{"compound": "Se4SnV", "space_group": "P-3m1, #164", "method": "PBE+D3(BJ)", "formation energy per atom [eV per atom]": -0.44}
{"compound": "γ-P3N5", "space_group": "Imm2", "system": "-2.4% biaxial strain in the (001) plane", "method": "PBEsol", "maximum first-shell N–neighbour separation r_max [Å]": 1.720, "εzz (z normal to the (001) plane) [%]": 0.771}
{"compound": "Al2AgCu", "space_group": "P-6m2", "method": "PET-OMat-S (machine-learned potential)", "G_VRH [GPa]": 34.40, "modulus of elasticity (Hill average) [GPa]": 92.78, "C11 [GPa]": 133.4, "C12 [GPa]": 94.40, "C13 [GPa]": 62.38, "C33 [GPa]": 222.0}
{"compound": "fcc Au", "method": "PET-OMat-S (machine-learned potential)", "G_VRH [GPa]": 2.76, "modulus of elasticity (Hill average) [GPa]": 8.22, "C11 [GPa]": 132.7, "C12 [GPa]": 130.8, "C44 [GPa]": 5.35, "Poisson's ratio (Voigt–Reuss–Hill average)": 0.490, "experimental value": "shear modulus = 28.5 GPa (polycrystal, hard drawn), Young's modulus = 79 GPa (annealed), C11 = 186 GPa (fcc, single crystal, 298 K), C12 = 157 GPa (single crystal, 298 K, adiabatic), C44 = 42.2 GPa (fcc), Poisson's ratio = 0.42"}